First-principles data

1. HfW2C2 (R-3m): HSE (remark: doubtful: it includes the strain energy of another functional's geometry) formation energy per atom -0.40 eV atom⁻¹
2. Y-Zn compound YZn3 (Pm-3m, #221): GGA-PBEsol formation energy per atom -0.20 eV atom⁻¹ [measured: YZn3 (Pnma): formation enthalpy = -160 kJ/mol (give or take 0.02, extrapolated from higher temperatures, at 298 K, from the vapour pressure of zinc)]
3. Y4PdZn2Al (R-3m): r²SCAN+D3(BJ) formation energy per atom -0.55 eV atom⁻¹
4. Al3Ga2P3Sb2 (R3m, #160): r²SCAN+SOC (remark: doubtful: it includes the strain energy of another functional's geometry) formation energy per atom -0.42 eV atom⁻¹
5. CdCu2GeSe2Te2 (Fmm2, #42): r²SCAN formation energy per atom -0.30 eV atom⁻¹
6. Nb-Ni-Cu-Al compound NbNiCuAl (P-6m2, #187): optB88-vdW formation energy per atom -0.28 eV atom⁻¹
7. BaAlGaO4 (Cc): r²SCAN formation energy per atom -2.88 eV atom⁻¹
8. CdHg3S2SeTe (Cm, #8): r²SCAN formation energy per atom -0.33 eV atom⁻¹
9. barium strontium tin oxide Ba2SrSnO (P4/mmm, #123): HSE formation energy per atom -1.50 eV atom⁻¹
10. barium indium germanide BaInGe (C2/m, #12): SevenNet-0 (machine-learned potential) formation energy per atom -0.54 eV atom⁻¹
11. Pt2S5SeZr (P3m1, #156): r²SCAN+D3(BJ) formation energy per atom -0.91 eV atom⁻¹
12. sodium cadmium nitride Na4CdN2 (R-3m, #166): GGA-PBEsol formation energy per atom 0.14 eV atom⁻¹
13. TiZrSnC (P63mc): SOGGA formation energy per atom -0.85 eV atom⁻¹
14. B3InN4 (P-43m, #215): DFT-LDA (remark: doubtful: it includes the strain energy of another functional's geometry) formation energy per atom -0.51 eV atom⁻¹
15. Mg-Rh-Ag compound Mg4RhAg (P4/mmm, #123): PBEsol+SOC (remark: doubtful: it includes the strain energy of another functional's geometry) formation energy per atom -0.27 eV atom⁻¹
16. COV2 (R3m, #160): revTPSS formation energy per atom -1.20 eV atom⁻¹
17. tin carbide Sn3C (P63mc, #186): PET-MAD-S 1.6 (machine-learned potential) formation energy per atom 0.58 eV atom⁻¹
18. Ti-Ga compound Ti2Ga (P-62m, #189): HSE formation energy per atom -0.31 eV atom⁻¹ [measured: Ti2Ga (P63/mmc): formation enthalpy = -117 kJ/mol, or -0.404 eV per atom (give or take 0.015, by high-temperature direct synthesis calorimetry)]
19. Mg-Pt compound Mg5Pt3 (Cmmm, #65): HSE (remark: doubtful: it relaxed to a cell whose proportions differ from the given one's by over 8%) formation energy per atom -0.76 eV atom⁻¹
20. CaZrPd2 (P4/mmm): optB88-vdW formation energy per atom -0.71 eV atom⁻¹
21. In3Al2As2NP2 (Cm): r²SCAN formation energy per atom -0.47 eV atom⁻¹
22. vanadium nitride V3N (P6322, #182): HSE formation energy per atom -0.76 eV atom⁻¹
23. MnSc2S2Se2 (P1): DFT-LDA formation energy per atom -1.26 eV atom⁻¹
24. Ag2GeHgS3Te (Cm, #8): PET-OMat-S (machine-learned potential) formation energy per atom -0.18 eV atom⁻¹
25. titanium zirconium carbide TiZrC (R-3m, #166): SevenNet-0 (machine-learned potential) formation energy per atom -0.64 eV atom⁻¹
26. cesium silver iodide Cs2AgI (R3m, #160): WC (remark: doubtful: it includes the strain energy of another functional's geometry) formation energy per atom -0.68 eV atom⁻¹
27. KClF (I4/mmm): PET-MAD-S 1.6 (machine-learned potential) formation energy per atom -2.04 eV atom⁻¹
28. barium palladium germanide BaPdGe3 (I4mm, #107): MS2 (remark: doubtful: it includes the strain energy of another functional's geometry) formation energy per atom -0.62 eV atom⁻¹
29. yttrium tin nitride YSn2N3 (I4/mmm, #139): r²SCAN+SOC formation energy per atom -0.21 eV atom⁻¹
30. Hf-Rh-Pd compound Hf4RhPd (P4/mmm, #123): DFT-LDA formation energy per atom -0.58 eV atom⁻¹
31. Hf-Ag-Cu compound Hf2AgCu (P4/mmm, #123): PET-OMAD-S (machine-learned potential) formation energy per atom -0.05 eV atom⁻¹
32. Mg-Sc-Cu-Sn compound MgScCuSn (F-43m, #216): HSE formation energy per atom -0.30 eV atom⁻¹